stannite-type HgCu2GeTe4; hybrid DFT (HSE06); calculated direct band gap: 0.36 eV; calculated band gap with SOC: 0.11 eV
RhIn7Se20 (space group P1, #1); hybrid DFT (HSE06); calculated direct band gap: 1.77 eV
SnBeAg2S4 (space group I-42m, #121); hybrid DFT (HSE06); calculated direct band gap: 1.47 eV; calculated band gap with SOC: 1.46 eV
Ag3PSe4 (space group Pmn2_1, #31); hybrid DFT (HSE06); calculated direct band gap: 1.54 eV; calculated band gap with SOC: 1.40 eV
2H-ZnSe; hybrid DFT (HSE06); calculated direct band gap: 2.52 eV [expt.: band gap = 2.8 eV (wurtzite)]
CsSbO2 (space group C2/c, #15); hybrid DFT (HSE06); calculated direct band gap: 3.43 eV; calculated band gap with SOC: 3.41 eV
AuK3Ge4 (space group Pmmn, #59); hybrid DFT (HSE06); calculated direct band gap: 1.33 eV
lautite (CuAsS); hybrid DFT (HSE06); calculated direct band gap: 0.95 eV; calculated band gap with SOC: 0.57 eV
GaAg2BSe4 (space group I-4, #82); DFT (r2SCAN); calculated direct band gap: 1.35 eV
Ag2CuPS4 (space group I-4); hybrid DFT (HSE06); calculated direct band gap: 2.52 eV; calculated band gap with SOC: 2.32 eV; density: 4.48 g/cc; ΔE vs. competing phases: 10 meV per atom
monoclinic HfO2 (space group P2_1/c, #14); PBE0; calculated direct band gap: 6.55 eV; density: 10.08 g/cc; ΔE vs. competing phases: -380 meV per atom [expt.: smallest direct gap = 5.61 eV (monoclinic, powder, 300 K, diffuse reflectance), density = 10.108 g/cm³ (monoclinic, baddeleyite type, 298 K, X-ray density)]
ordered Mg0.5Cd0.25Zn0.25Se (space group I-42m, #121); hybrid DFT (HSE06); calculated direct band gap: 2.72 eV
Ca3Cu2Zn2P4 (space group P-3m1); hybrid DFT (HSE06); calculated direct band gap: 1.13 eV
VBiSr2O6 (space group Cmc2_1, #36); hybrid DFT (HSE06); calculated direct band gap: 4.19 eV; calculated band gap with SOC: 3.91 eV
Cs2Ba2(CO3)3 (space group I213); hybrid DFT (HSE06); calculated direct band gap: 6.29 eV
ZnMg2SeS2 (space group Cmc2_1, #36); hybrid DFT (HSE06); calculated direct band gap: 3.81 eV; calculated band gap with SOC: 3.74 eV
Ta2ScLuO8 (space group P2, #3); hybrid DFT (HSE06); calculated direct band gap: 5.87 eV
ordered ZnSn0.5Si0.5N2 (space group Pc, #7); hybrid DFT (HSE06); calculated direct band gap: 2.98 eV
LaTeCl (space group Pnma, #62); hybrid DFT (HSE06); calculated direct band gap: 1.54 eV
antifluorite K2O; hybrid DFT (HSE06); calculated direct band gap: 3.66 eV
GaAuCd2Se2S2 (space group Cm, #8); hybrid DFT (HSE06); calculated direct band gap: 0.68 eV; calculated band gap with SOC: 0.66 eV
GaZn2CuS4 (space group I-42m, #121); hybrid DFT (HSE06); calculated direct band gap: 2.69 eV; calculated band gap with SOC: 2.68 eV
CuSm2RbSe4 (space group Cmcm, #63); DFT (r2SCAN) (remark: 4f levels left out); calculated direct band gap: 1.18 eV
ReMo3Sb4O4F36 (space group P1, #1); hybrid DFT (HSE06); calculated direct band gap: 2.56 eV
Cd2MgSe2S (space group Cmc2_1, #36); hybrid DFT (HSE06); calculated direct band gap: 2.46 eV; calculated band gap with SOC: 2.37 eV
In2GeTe (space group I-42d, #122); hybrid DFT (HSE06); calculated direct band gap: 0.50 eV
Ni2CoV3P6O24 (space group R3, #146); r2SCAN+U; calculated direct band gap: 0.62 eV
Bi2Te2O7 (space group C2/m, #12); hybrid DFT (HSE06); calculated direct band gap: 4.17 eV
InY3O6 (space group R-3, #148); DFT (r2SCAN); calculated direct band gap: 4.42 eV [expt.: Y1.5In0.5O3 (alloy, Ia-3): band gap = 4.7 eV (film, UV-vis transmission)]
Nb2SnO6 (space group Pnma, #62); hybrid DFT (HSE06); calculated direct band gap: 2.53 eV
zinc-blende BP (space group F-43m, #216); r2SCAN+rVV10; calculated direct band gap: 3.60 eV [expt.: BP (F-43m): smallest direct gap = 4.25 eV (film, photo- and electroreflectance)]
Ca3V5O12 (space group Ia-3d); hybrid DFT (HSE06); calculated direct band gap: 1.91 eV